- ordered In0.8Ga0.2P [I-4, No. 82]: OFR2 (remark: doubtful: it includes the strain energy of another functional's geometry) formation energy -0.34 eV per atom
- As2SSe2 [C2/m], at 0.5 GPa: r2SCAN+D4 (remark: doubtful) onset of strong absorption (10 per μm) 1.265 eV
- BaFBr [P4/nmm], on the lattice of BaFCl: GGA-PBEsol calculated smallest direct gap 4.471 eV [measured: unstrained BaFBr (P4/nmm): optical gap = 7.6 eV (excitation spectrum threshold)]
- CsAlTe2 [Immm], at 6 GPa: GGA-PBEsol calculated smallest direct gap 1.419 eV
- PtCoRuNb [Pmmm, No. 47], biaxially strained by -1.5% in the (001) plane: BEEF-vdW volume 14.1 Å³ per atom
- C18H8N4Te2 [C2/m, No. 12]: r2SCAN+D3(BJ)-ATM volume 11.0 Å³ per atom
- HgAgRbSe2 [I-4m2, No. 119], lattice fixed to that of RbAgHgTe2: HSE calculated smallest direct gap 0.820 eV
- C8H6Br4 [P-1]: LDA (remark: doubtful: it includes the strain energy of another functional's geometry) formation energy -0.10 eV per atom
- OsBaGeO6 [P312, No. 149]: r²SCAN (remark: doubtful: the gap is so narrow that the bands may be inverted) mean electron effective mass 2.62 electron masses
- Zr3SSe3Te2 [P3m1]: rev-vdW-DF2 formation energy -1.28 eV per atom
- Sn4ZnAlIn4Mg2 [I222, No. 23], -1.5% biaxial strain parallel to (010), zero out-of-plane strain: r²SCAN calculated band gap 0.00 eV
- C4H12Br4FeAs [F-43m, No. 216]: DD-RSH-CAM net magnetic moment 0.23 μB per atom